When monoclinic ordered AlP₀.₈₇₅As₀.₁₂₅ [Cm] is calculated with GFN1-xTB (tight binding) (remark: without LO-TO splitting), the highest zone-center phonon frequency is 414 cm⁻¹.
When trigonal ordered Cd₀.₅Zn₀.₅S [P3m1] (+1.2% biaxial strain in the (0001) plane) is calculated with DFT (PBEsol), the energy relative to the unstrained cell is 2.140 meV/atom and the mean in-plane stress, positive in tension is 1.253 GPa.
When monoclinic ordered Si₀.₅Ge₀.₁₂₅Sn₀.₃₇₅ [P2] is calculated with PET-OMat-S (machine-learned potential), the lowest optical phonon at the zone centre (negative if imaginary) is 49.37 cm⁻¹.
When monoclinic TiSnSe₃Te [P2₁/m] is calculated with DFT-LDA, the density of states within about 0.4 eV of the Fermi level is 0.455 states/eV per atom.
When monoclinic YGaIn₄N₆ [Cm] is calculated with HSE06 hybrid DFT, the theoretical band gap is 1.7 eV.
When alpha-MoSi₂ [I4/mmm] (at 12 GPa) is calculated with DFT-LDA, the theoretical band gap is 0.0 eV.
We ran LAK on trigonal SnTiS₃Te [P3m1] (-0.5% biaxial strain in the (0001) plane) (remark: doubtful) and found that its density of states within about 0.2 eV of the Fermi level is 0.153 states/eV per atom.
When Sr2OsGeO6 [Fm-3m] is calculated with r2SCAN meta-GGA, the volume is 12 Å³ per atom.
When trigonal ordered In₀.₆₂₅Al₀.₃₇₅N [P3m1] (+1.6% biaxial strain in the (0001) plane, other dimensions held) is calculated with DFT (PBE), the theoretical band gap is 0.3 eV.
When NbF5 [I4/m] is calculated with HSE06 hybrid DFT, the theoretical smallest direct gap is 6.490 eV.
When a sheet of HfZrS4 (+1% biaxial strain in its plane) is calculated with DFT-LDA, the mean distance to the nearest neighbour is 2.527 Å, the height between the outermost atoms is 2.857 Å, the shortest distance from Hf to its first shell of neighbours is 2.520 Å and the longest distance from Hf to its first shell of neighbours is 2.527 Å.
When CaMnCo10 [P6/mmm] is calculated with PET-OMat-S (machine-learned potential), the volume is 13 Å³ per atom.
We ran DFT (PBE) on rhombohedral Ni₃Mn₃Ge₂ [R-3m] and found that its formation energy is -0.1 eV per atom.
We ran SevenNet-l3i5 (machine-learned potential) on rhombohedral SnPbIn₂Li₄ [R-3m] and found that its lowest optical phonon at the zone centre (negative if imaginary) is 33.36 cm⁻¹.
When PtPdGeSi [Pm] is calculated with DFT (PBEsol), the shortest distance from Si to its first shell of neighbours is 2.404 Å and the longest distance from Si to its first shell of neighbours is 2.905 Å.
We ran DFT-LDA on fluorite PrO₂ (at 4 GPa) and found that its net magnetic moment is 0.3 μB per atom.
When tetragonal Sn₃PbBa₂O₉ [P4/mmm] is calculated with DFT (PBE), the elastic constant C33 is 254.5 GPa, the elastic constant C44 is 83.06 GPa, the Poisson's ratio (Hill average) is 0.245, the longitudinal speed of sound in a polycrystal is 5.762 km/s, the transverse speed of sound in a polycrystal is 3.347 km/s and the elastic Debye temperature is 454.4 K.
When Ta2NbCo9 [P-3m1] is calculated with PET-MAD-S 1.6 (machine-learned potential), the volume is 12 Å³ per atom.
When rhombohedral Ti₂NiMgO₆ [R3] is calculated with rigid-ion Morse (force field), the volume is 10 Å³ per atom.
When monoclinic ordered Mg₀.₅Zn₀.₅O [Cm] (+2.4% uniaxial strain along [010], other dimensions held) is calculated with DFT (PBE), the hole mass (harmonic mean over directions) is 0.848 m_e.
We ran DFT-LDA on hexagonal ordered WS₁.₅Se₀.₅ [P-6m2] (P-6m2 order with 15% unlike pairs) (remark: doubtful: it includes the strain energy of another functional's geometry) and found that its energy relative to the P3m1 order is 2.171 meV/atom.
Measurements on InNi2Mn (Fm-3m) find a saturation moment per atom of 1.11 μB (L21, spontaneous magnetisation at 4.2 or 5 K). We ran DFT (PBE) on cubic InNi₂Mn [Fm-3m] and found that its net magnetic moment is 1.1 μB per atom.
When In2O3 [Pbcn] (-1.5% biaxial strain in the (100) plane) is calculated with DFT (PBE) (remark: doubtful), the hole mass (harmonic mean over directions) is 1.964 m_e.
Experiment gives Ti2SrBaO6 (alloy, Pm-3m) a smallest direct gap of 3.96 eV (film, optical transmittance). We ran DFT (PBE) on cubic Ti₂SrBaO₆ [Fm-3m] (+1.6% uniaxial strain along [001]) and found that its theoretical smallest direct gap is 1.740 eV.
We ran DFT (PBE) on monoclinic Mo₂W₂STe₇ [Pm] (remark: doubtful: it includes the strain energy of another functional's geometry) and found that its formation energy is -0.2 eV per atom.
We ran AM05 on tetragonal ZnCdMg₂O₄ [P4/mmm] and found that its volume is 11 Å³ per atom.
We ran PET-OMat-S (machine-learned potential) on rhombohedral BiNaS₂ [R-3m] and found that its volume is 24 Å³ per atom.
As measured, SiC (phase not stated) has a shear modulus of 186 GPa, a Young's modulus of 430 GPa (bulk value), a Poisson's ratio of 0.17 (single crystal) and a hardness of 2500 kgf/mm². When 2H-SiC [P6₃mc] is calculated with GFN1-xTB (tight binding), the shear modulus (Hill average) is 132.9 GPa, the Young's modulus (Hill average) is 327.2 GPa, the energy relative to the R-3m structure is -157.2 meV/atom, the Poisson's ratio (Hill average) is 0.231 and the Vickers hardness (empirical estimate) is 20.07 GPa.
When rhombohedral Mg₂PCl [R3m] (-2.4% biaxial strain in the (0001) plane) is calculated with MACE-MPA-0 (machine-learned potential), the volume is 25 Å³ per atom.
We ran DFT (PBEsol) on monoclinic ordered AlP₀.₂₅As₀.₇₅ [Cm] (-1.5% biaxial strain in the (001) plane) and found that its volume is 22 Å³ per atom.
When hexagonal AgPt [P-6m2] (+2.25% uniaxial strain along [0001]) is calculated with PET-OMat-S (machine-learned potential), the energy relative to the unstrained cell is 4.766 meV/atom and the uniaxial stress, positive in tension is 4.076 GPa.
When ZnS (F-43m) is measured, the highest zone-centre phonon is 277 cm⁻¹ (Raman scattering at room temperature). When zinc-blende ZnS [F-43m] is calculated with DFT (PBEsol) (remark: without LO-TO splitting), the highest zone-center phonon frequency is 280 cm⁻¹.